Computed values

| crystal | symmetry | system | method | remark | result | measured |
|---|---|---|---|---|---|---|
| GeSiO4 | C2 | - | DFT (LDA) | doubtful | reciprocal of the direction-averaged inverse hole effective mass 3.141 m_e | - |
| GeO2 | R32 | - | r2SCAN+D3(BJ) | - | theoretical E<sub>g</sub> 3.8 eV | GeO2 (rutile, P42/mnm): band gap = 4.68 eV |
| wurtzite LiF | - | - | DFT (r2SCAN) | - | energy difference ΔE vs. the rock salt (B1) structure 37.04 meV/atom | - |
| Pb<sub>2</sub>TiSnO<sub>6</sub> | P4/mmm | - | CHGNet 0.3.0+D3(BJ) (machine-learned potential) | - | cell volume per atom 13 Å3/atom | - |
| ScNbH<sub>2</sub> | Pmmm | - | DFT-PBE | - | a-axis length 3.068 Å; lattice parameter b 3.089 Å; c-axis length 4.916 Å; D<sub>calc</sub> 4.984 g/cm3; average nearest-neighbor distance 1.949 Å; shortest center-to-vertex distance in the Nb coordination polyhedron 1.928 Å | - |
| ordered Cd<sub>0.5</sub>Zn<sub>0.5</sub>Te | P-4m2 | - | PW91 | - | cell volume per atom 33 Å3/atom | - |
| ScAlO<sub>3</sub> | I4/mcm | at a pressure of 8 GPa | DFT-PBEsol | doubtful | reciprocal of the direction-averaged inverse hole effective mass 1.102 m_e | - |
| AuZn<sub>3</sub> | Pm-3m | cell parameters taken from AuCu<sub>3</sub> | DFT-PBE | doubtful | average DOS within approximately ±0.2 eV of the Fermi level 0.220 states/eV per atom | - |
| Nb4C3N | Pm-3m | on the lattice of Zr4C3N | DFT-PBEsol | - | Hill shear modulus 137.0 GPa; Young's modulus (Voigt–Reuss–Hill average) 323.1 GPa; second-order elastic constant C<sub>11</sub> 359.7 GPa; second-order elastic constant C<sub>12</sub> 71.66 GPa; second-order elastic constant C<sub>44</sub> 132.6 GPa | - |
| In2GaAsSb2 | Imm2 | +3.6% biaxial strain in the (010) plane | DFT (r2SCAN) | - | theoretical E<sub>g</sub> 0.0 eV | - |
| NbNH | Pmn21 | on the lattice of NbNF | DFT (r2SCAN) | - | average nearest-neighbor distance 1.914 Å; average of the 2 shortest interatomic distances from the H site 2.010 Å | - |
| SrHfTe<sub>6</sub> | - | 2D slab | DFT (r2SCAN) | doubtful | work function Φ 4.4 eV | - |
| magnetite (Fe<sub>3</sub>O<sub>4</sub>) | - | under biaxial strain of -1.2% in the (001) plane | DFT-PBE | not the ground state | theoretical E<sub>g</sub> 0.0 eV | - |
| Cd<sub>2</sub>VAsO<sub>7</sub> | C2/m | C2/m ordered phase, 100% dissimilar pairs | PBEsol+U | - | conduction-band effective mass 0.87 m_e | - |
| Pb2MgSe2Te | P-3m1 | +2.4% uniaxial strain along [0001] | DFT (LDA) | - | theoretical minimum direct energy gap 0.796 eV | - |
| MgO | Fm-3m | -1.6% uniaxial strain along [111] | DFT (r2SCAN) | - | cell volume per atom 9 Å3/atom | unstrained MgO (Fm-3m): volume = 9.34 Å³/atom (diffraction) |
| willemite-II Si3N4 | I-43d | +0.8% uniaxial strain along [001] | DFT-PBEsol | doubtful: the k-points may have missed a band edge, or a crossing of bands | conduction-band effective mass 0.72 m_e | Si3N4 (amorphous): electron mass = 0.5 m_e (film, approximate value) |
| AgSe | Fm-3m | - | PET-OMAD-S (machine-learned potential) | - | ΔE<sub>f</sub> 0.0 eV atom⁻¹ | - |
| TaVO5 | P21/m | +3.6% shear strain between [100] and [010] | PBE+D3(BJ) | doubtful: the cells may differ in a second way, such as a distortion that only some of them made, so their differences needn't come from the stated change | conduction-band effective mass 1.76 m_e | - |
| Cu<sub>2</sub>HgSiSe<sub>4</sub> | I-4 | - | PET-OMat-S (machine-learned potential) | - | ΔE<sub>f</sub> -0.3 eV atom⁻¹ | - |
| MgZn4O5 | Cm | -1% biaxial strain in the (100) plane | DFT-PBE | - | theoretical E<sub>g</sub> 1.1 eV | Mg0.2Zn0.8O (wurtzite, P63mc): band gap = 3.58 eV (film, 300 K, UV-Vis transmittance and reflectance) |
| ScAl<sub>5</sub>N<sub>6</sub> | C2/m | +2% strain applied along the [010] axis | DFT (LDA) | - | theoretical minimum direct energy gap 2.942 eV | - |
| EuPd<sub>2</sub>Ge<sub>2</sub> | P4/nmm | under biaxial strain of -0.75% in the (110) plane | PET-OMat-S (machine-learned potential) | - | cell volume per atom 20 Å3/atom | - |
| HfNbO6Sr2 | #123 | uniaxial strain ε = +1.5% along [110] | DFT (LDA) | - | mean transverse normal strain -0.277 % | - |
| ZnV<sub>2</sub>O<sub>6</sub> | C2/m | under biaxial strain of +0.8% in the (100) plane | DFT-PBE | doubtful: this method may have relaxed the cell to another structure than the given one | a-axis length 9.825 Å; lattice parameter b 3.597 Å; c-axis length 7.024 Å; D<sub>calc</sub> 3.568 g/cm3; average nearest-neighbor distance 1.750 Å; shortest center-to-vertex distance in the V coordination polyhedron 1.658 Å | unstrained ZnV2O6 (C2): density = 4.38 g/cm³ (single crystal, X-ray density) |
| norsethite BaMgC<sub>2</sub>O<sub>6</sub> | R-3m | - | DFT-PBEsol | - | B<sub>0</sub> 80 GPa | BaMgC2O6 (R-3c): bulk modulus = 66.2 GPa (single crystal, single-crystal X-ray diffraction in a diamond-anvil cell) |
| Fe5Co3Mn2 | P4/mmm | - | DFT-PBEsol | - | theoretical E<sub>g</sub> 0.0 eV | - |
| K2AuCl3 | P-3m1 | - | DFT-PBE | doubtful: it includes the strain energy of another functional's geometry | ΔE<sub>f</sub> -1.2 eV atom⁻¹ | - |
| Sn<sub>2</sub>BiNbO<sub>6</sub> | Amm2 | - | AM05 | - | theoretical E<sub>g</sub> 2.2 eV | - |
| InGa<sub>4</sub>AlP<sub>6</sub> | R3 | under biaxial strain of +2% in the (0001) plane | DFT-PBEsol | without LO-TO splitting | top zone-centre optical mode 414 cm⁻¹ | - |
| TiMoAl<sub>6</sub> | P4/mmm | - | DFT (LDA) | - | DOS at the Fermi level 0.371 states/eV per atom | - |
| FeB4 | Pnnm | at 2.5 GPa | DFT-PBE | - | average DOS within approximately ±0.2 eV of the Fermi level 0.336 states/eV per atom | - |